Computed values

We ran GGA-PBEsol on In2Al3P5 (Imm2) (on the lattice of In2Al3As5) and found that its calculated minimum direct energy gap is 1.221 eV. We ran r²SCAN on ZrRu$_2$Si (Fm$\bar{3}$m) (-1% axial strain in the [001] direction) and found that its calculated minimum direct energy gap is 0.414 eV. When Hf$_2$N$_2$Se (Immm) is calculated with GLLB-SC, the calculated minimum direct energy gap is 3.479 eV. When SrZnAl2O5 (C2) is calculated with GGA-PBEsol, the calculated minimum direct energy gap is 2.942 eV. When MgTe (F-43m) is measured, the band gap is 3.5 eV (quoted in the Experimental column of Table 1). We ran GLLB-SC on NiAs-type MgTe and found that its calculated minimum direct energy gap is 3.474 eV. When CaF2 (Fm-3m) is measured, the smallest direct gap is 12.1 eV (far-UV reflectance). When CaF$_2$ (P4$_2$/mnm) is calculated with HSE, the calculated minimum direct energy gap is 8.977 eV. When Ba$_2$GeO$_4$ (I4/mmm) is calculated with SOGGA11-X, the calculated minimum direct energy gap is 6.653 eV. When YAsO3 (R3m) is calculated with HSE, the calculated minimum direct energy gap is 5.751 eV. We ran HSE on Ba$_2$ZrGeO$_6$ (Fm$\bar{3}$m) and found that its calculated minimum direct energy gap is 5.644 eV. When wolframite-type GaTaO$_4$ (+2.4% (001) biaxial strain) is calculated with B3LYP, the calculated minimum direct energy gap is 5.466 eV, the E$_{strained}$ − E$_{unstrained}$ is 12.45 meV/atom and the average in-plane stress (tensile positive) is 7.162 GPa. When CH$_2$N$_4$ (P1) is calculated with HSE12, the calculated minimum direct energy gap is 7.258 eV. When InGa$_2$Sb$_3$ (C222$_1$) is calculated with SOGGA11-X, the calculated minimum direct energy gap is 1.748 eV. We ran DSH on LiAgAl$_2$S$_4$ (I$\bar{4}$) and found that its calculated minimum direct energy gap is 4.948 eV. We ran TASK on YLuPSbO8 (I-4m2) (on the lattice of YLuPAsO8) and found that its calculated minimum direct energy gap is 4.853 eV. When Hf$_3$Si$_4$C$_7$ (R3m) is calculated with HLE17, the calculated minimum direct energy gap is 1.435 eV. We ran HSE on B$_7$N$_2$P$_4$As (R3m) and found that its calculated minimum direct energy gap is 1.431 eV and its direction-averaged hole mass m$_h$ (harmonic mean) is 0.330 m0. We ran RS-DDH on TlSrSCl (R3m) (same cell size and shape as KSrSCl) and found that its calculated minimum direct energy gap is 3.639 eV. When Cu$_2$SiSe$_3$ (Imm2) (external pressure of 1 GPa) is calculated with HSE (remark: doubtful), the calculated minimum direct energy gap is 0.686 eV. In the lab, CdSe (hexagonal, P63mc) shows a band gap of 1.7 eV. When CdSe (P3121) is calculated with HSE (remark: doubtful: the result may owe much to the strain of another method's geometry), the calculated minimum direct energy gap is 1.204 eV. When BaH$_2$ (Pnma) is calculated with DD-PBE0, the calculated minimum direct energy gap is 4.989 eV. When SrAl$_2$Se$_4$ (I422) (same cell size and shape as CaAl$_2$Se$_4$) is calculated with TASK, the calculated minimum direct energy gap is 4.736 eV. We ran evGW0@PBEsol on ZnCd$_5$S$_4$Se$_2$ (Cm) and found that its calculated minimum direct energy gap is 1.832 eV. When YAlO3 (R-3c) (+2.4% biaxial strain in the (0001) plane) is calculated with B3PW91, the calculated minimum direct energy gap is 6.748 eV. We ran BLYP on MgCd$_2$WN$_4$ (I$\bar{4}$2m) and found that its calculated minimum direct energy gap is 2.255 eV.